optB86b-vdW run on W₂C in P3̄1m, #162, -2.25% biaxial strain in the (0001) plane, other dimensions held finished: calculated band-gap energy = 0.00 eV [experimental value: unstrained W2C (orthorhombic, Pbcn): band gap 0 eV (metallic, no gap)]
CHGNet 0.3.0 (machine-learned potential) run on NaBi in P4/mmm, #123, at 1.5 GPa (remark: without LO-TO splitting) finished: ω_max(Γ) = 131 cm⁻¹
MACE-MPA-0 (machine-learned potential) run on Ga₂AlP₂As in I4̄m2, #119 (remark: without LO-TO splitting) finished: ω_max(Γ) = 411 cm⁻¹
r²SCAN run on MgAg₂Al in Fm3̄m, #225 finished: K0 = 92 GPa
MACE-MPA-0 (machine-learned potential) run on Pd3Fe in I4/mmm finished: formation energy = -0.10 eV/atom [experimental value: Pd3Fe (Pm-3m): formation enthalpy -63.99 kJ/mol, or -0.1658 eV/atom (high-temperature direct synthesis calorimetry)]
PBEsol run on Zr₄TaNbMo₂N₈ in Fmm2, #42, +1% biaxial strain in the (001) plane finished: V/N = 11.0 Å3/atom
SevenNet-0 (machine-learned potential) run on ErCuSn in F4̄3m, #216 finished: formation energy = -0.61 eV/atom
r²SCAN run on InGa₃Al₂N₆ in Pm, #6, +2% uniaxial strain along [010], other dimensions held finished: calculated direct band gap = 1.881 eV
PBE run on C40 WSi₂, -4.5% biaxial strain in the (0001) plane finished: strain along the (0001) plane normal = 3.447 %
PBEsol run on Sr₂LaRuO₆ in R3̄, #148 (remark: doubtful: the gap is so narrow that the bands may be inverted) finished: electron band mass = 0.79 m_e
LDA run on NiAgIn₃ in P3m1, #156, +0.5% biaxial strain in the (10-10) plane finished: DOS near EF (about ±0.2 eV) = 0.296 states/eV per atom
PBEsol run on In₃GaAl₄O₁₂ in R3, #146 finished: electron band mass = 0.30 m_e
HSE06@PBE run on GeSb₂Te₄, two-dimensional crystal, +2% uniaxial strain along a shortest lattice vector, other dimensions held finished: electron affinity = 4.15 eV
r²SCAN run on CuZn₂GaSe₄ in R3m, #160, -1% biaxial strain in the (0001) plane finished: lattice parameter a = 3.975 Å, c lattice constant = 39.30 Å, density = 5.372 g/cm³, mean nearest-neighbor separation = 2.400 Å, shortest bond length from Se to its first coordination sphere = 2.336 Å, longest Se–X distance (X = first-shell neighbor) = 2.627 Å
r²SCAN run on BaCaTi₂O₆ in P4/mmm, #123, +0.5% uniaxial strain along [110] finished: lattice parameter a = 3.938 Å, c lattice constant = 7.838 Å, density = 5.042 g/cm³, mean nearest-neighbor separation = 2.107 Å, shortest bond length from Ba to its first coordination sphere = 2.776 Å, longest Ba–X distance (X = first-shell neighbor) = 2.855 Å
PBE run on Li₆MgCl₈ in Fm3̄m, #225, -2.25% biaxial strain in the (110) plane finished: calculated direct band gap = 6.348 eV
r²SCAN run on NaLiBi₂O₆ in Cmmm, #65 finished: calculated band-gap energy = 0.00 eV
PBE run on Si₂GeP₄ in P2₁/m, #11, +1.5% uniaxial strain along [001] finished: strain energy per atom = 0.991 meV atom⁻¹, axial stress under uniaxial loading (tensile positive) = 0.937 GPa
BLYP run on Mn₃ZnN in Pm3̄m, #221 (remark: not the ground state; doubtful) finished: min. optical phonon freq. at Γ (imag. as negative) = 155.7 cm⁻¹
PBEsol run on ordered In₀.₇₅Al₀.₂₅N in P3m1, #156 finished: density = 6.243 g/cm³, mean nearest-neighbor separation = 2.051 Å, lattice parameter a = 3.425 Å, c lattice constant = 11.19 Å, mean In-site bond distance (CN = 4) = 2.134 Å
SCAN run on ordered Sn₀.₁₂₅Si₀.₈₇₅C in Pm, #6 finished: electron band mass = 0.35 m_e
PBEsol run on Sr₂HfSnO₆ in I4/m, #87, -3% biaxial strain in the (001) plane finished: strain energy per atom = 24.25 meV atom⁻¹, mean in-plane stress (negative in compression) = -9.839 GPa
SCAN run on Mn₂Sb₂O₅ in P3̄m1, #164 finished: magnetic moment per atom = 1.11 μB per atom
PBEsol run on 2H-BaMnO₃ in P6₃/mmc, #194, +2% biaxial strain in the (10-10) plane, other dimensions held (remark: not the ground state) finished: magnetic moment per atom = 0.60 μB per atom
HSE06@PBE run on ordered CdTe₀.₇₅Se₀.₂₅ in P4̄3m, #215, -1.5% biaxial strain in the (111) plane finished: calculated direct band gap = 1.395 eV
PBE run on wurtzite BP finished: min. optical phonon freq. at Γ (imag. as negative) = 215.7 cm⁻¹
revPBE run on FeTe₂ in P6₃/mmc, #194 (remark: doubtful: it includes the strain energy of another functional's geometry) finished: formation energy = -0.01 eV/atom [experimental value: FeTe2 (Pnnm): formation enthalpy -17.2 kcal/mol (298 K)]
PBE run on TaSbO₅ in I4mm, #107 (remark: without LO-TO splitting) finished: ω_max(Γ) = 944 cm⁻¹
PET-OMAD-S (machine-learned potential) run on In4GaN5 in Imm2 (remark: without LO-TO splitting) finished: ω_max(Γ) = 610 cm⁻¹
PBEsol run on NiZnO₂ in Cm, #8 (remark: not the ground state) finished: DOS near EF (about ±0.4 eV) = 0.664 states/eV per atom, largest single-site spin moment (m_max) = 1.227 μ_B
HSE06 run on alpha-Ag₃VO₄, -2.25% biaxial strain in the (001) plane, other dimensions held finished: calculated direct band gap = 2.392 eV
PET-OMAD-S+D3(BJ) (machine-learned potential) run on InGa3Te4 in P3m1, +1.6% biaxial strain in the (0001) plane finished: strain energy per atom = 3.485 meV atom⁻¹, mean in-plane stress (negative in compression) = 1.199 GPa